{"formula": "BiS2", "sg": "C2/m", "case": "at 1 GPa", "xc": "DFT-r2SCAN", "calculated bandgap energy [eV]": 1.34, "measured": "BiS2 (monoclinic high-pressure phase, C2/m): band gap = 1.1 eV (powder, UV-Vis-NIR spectroscopy)"}
{"formula": "K4WO5", "sg": "I4", "xc": "DFT-HSE06", "calculated direct band gap [eV]": 4.780, "elastic stiffness coefficient c11 [GPa]": 32.87, "elastic stiffness coefficient c12 [GPa]": 25.17, "elastic stiffness coefficient c13 [GPa]": 22.92, "elastic stiffness coefficient c33 [GPa]": 39.11, "elastic stiffness coefficient c44 [GPa]": 21.38}
{"formula": "ordered Cd0.6Zn0.4Se0.6Te0.4", "sg": "R3m", "xc": "DFT-r2SCAN", "average volume per atom [Å³ per atom]": 23.3}
{"formula": "V2Co3Cu", "sg": "Amm2", "xc": "PET-OMat-S (machine-learned potential)", "arithmetic mean of the Voigt and Reuss shear moduli [GPa]": 48.75, "polycrystalline Young's modulus (Hill) [GPa]": 134.9, "ν (Hill average)": 0.384, "aggregate compressional wave velocity V_P [km s⁻¹]": 5.645, "shear sound speed (polycrystalline) [km s⁻¹]": 2.450, "elastic Debye temperature θ_D [K]": 363.3}
{"formula": "Ta2W3Sn", "sg": "Cmmm", "xc": "PET-OMAD-S (machine-learned potential)", "average volume per atom [Å³ per atom]": 16.9}
{"formula": "Al5Sn2", "sg": "C2/m", "xc": "PET-OMAD-S (machine-learned potential)", "bulk elastic modulus [GPa]": 55}
{"formula": "CsFeO6I", "sg": "P312", "case": "P = 5 GPa", "xc": "DFT-r2SCAN", "remark": "doubtful: two programs disagree under PBEsol", "reflectance (589 nm) [%]": 15.99, "193 nm extinction coefficient": 0.729}
{"formula": "Zr2Cu3AgGe4", "sg": "C222", "xc": "DFT-r2SCAN", "formation energy [eV/atom]": -0.24}
{"formula": "Ag2HgGeS2Se2", "sg": "Fmm2", "xc": "DFT (LDA)", "remark": "doubtful: it includes the strain energy of another functional's geometry", "formation energy [eV/atom]": -0.18}
{"formula": "CaY2O4", "sg": "Fd-3m", "case": "constrained to the CaLa2O4 lattice", "xc": "DFT-HSE06", "calculated bandgap energy [eV]": 4.96}
{"formula": "SrAg3Al2", "sg": "P6/mmm", "case": "uniaxial [0001] strain of +3%, laterally clamped", "xc": "DFT-HSE06", "remark": "doubtful", "E(ε) − E(0) [meV per atom]": 8.618}
{"formula": "Ti4RuPd", "sg": "P4/mmm", "xc": "MACE-MPA-0 (machine-learned potential)", "remark": "without LO-TO splitting", "highest phonon wavenumber at q = 0 (without LO–TO splitting) [cm^-1]": 317}
{"formula": "CoPd4Ni2Cu", "sg": "P4mm", "case": "+2% biaxial strain in the (001) plane", "xc": "DFT-PBEsol", "average volume per atom [Å³ per atom]": 12.9}
{"formula": "Mn2Ag", "sg": "I4/mmm", "xc": "r2SCAN+SOC", "remark": "not the ground state", "magnetic moment [μ_B/atom]": 2.56}
{"formula": "ordered Sn0.4Ge0.6", "sg": "R3m", "xc": "GFN1-xTB (tight binding)", "average volume per atom [Å³ per atom]": 27.5}
{"formula": "AgCd2GaS2Se2", "sg": "Cm", "xc": "HSEsol", "calculated direct band gap [eV]": 0.872}